DFT results

formula; symmetry; case; functional; theoretical bandgap [eV]; expt.
2H-SiC; -; ε_biax = +0.5% in the (10-10) plane; HSE06@PBE; 3.16; unstrained SiC (2H, P63mc): band gap = 3.2 eV
rutile OsO2; -; -; WC; 0.00; -
copper gallium selenide (CuGaSe2); R-3m, rhombohedral; -; DFT (r2SCAN); 0.39; CuGaSe2 (I-42d): band gap = 1.68 eV (bulk)
yttrium scandium gallium nitride (YScGa2N4); P4mm, tetragonal; cell parameters taken from YScIn2N4; DFT (PBEsol); 0.29; -
calcium tungsten oxide (CaWO4); I41/amd, tetragonal; -; r2SCANh; 5.64; -
tetragonal TiH2; -; under 5 GPa pressure; DFT (r2SCAN); 0.00; TiH2 (Fm-3m) at ambient pressure: band gap = 0 eV (metallic, no gap)
layered perovskite Sr2TiO4; -; ε_biax = -2% in the (001) plane; WC; 2.09; unstrained Sr2TiO4 (I4/mmm): band gap = 3.5 eV (powder, UV-Vis against BaSO4)
zinc-blende BeSe; F-43m; -; PBEsol+SOC; 2.31; band gap = 4.2 eV
rock-salt SrO; -; ε_biax = -2% in the (001) plane; HSE06@PBE; 4.94; unstrained SrO (Fm-3m): band gap = 5.8 eV
calcium oxide (CaO); -; -; HSE06@PBE; 5.61; band gap = 6.9 eV (direct, optical)
gallium arsenide (GaAs); -; ε_biax = -1.5% in the (001) plane; HSE06@PBE; 1.33; unstrained GaAs (F-43m): band gap = 1.42 eV (300 K)
zinc-blende CdS; F-43m, cubic; -; r2SCANh; 2.19; band gap = 2.4 eV (sphalerite)
rock-salt SrS; Fm-3m, cubic; ε_biax = +2.4% in the (001) plane; DFT-LDA; 2.21; unstrained SrS (Fm-3m): band gap = 4.1 eV (298 K)
BeCdSSe; P3m1, trigonal; -; PBEsol+D3(BJ); 1.01; -
cadmium tin sulfide (CdSnS2); P-4m2, tetragonal; -; DFT (PBEsol); 0.52; -
hexagonal MoP; -; -0.8% strain applied along the [0001] axis; PW91; 0.00; unstrained MoP (P-6m2): band gap = 0 eV (a metal, no gap)
calcium fluoride (CaF2); Fm-3m, cubic; ε_biax = +1% in the (111) plane; DFT (PBEsol); 7.15; unstrained CaF2 (Fm-3m): band gap = 12.0 eV
half-Heusler HfPtGe; -; ε_biax = +1% in the (110) plane; DFT (PBE); 1.04; -
zinc-blende ZnS; F-43m, cubic; -; GLLB-SC; 3.74; band gap = 3.67 eV (zinc-blende, 298 K, direct, optical absorption)
indium phosphide (InP); -; -; GW (G₀W₀@LDA); 1.24; band gap = 1.35 eV (sphalerite, at Γ)
beryllium tungsten oxide (BeWO4); F-43m, cubic; -; DFT-LDA; 4.88; -
B4As3N; P-43m, cubic; -; mBJ; 0.55; -
Ga2AlBN4; P-42m, tetragonal; -; r2SCANh; 4.14; -
gallium phosphide (GaP); -; under 0.5 GPa pressure; HSE06@PBE; 2.24; GaP (F-43m) at ambient pressure: band gap = 2.2 eV (surface-barrier photoresponse)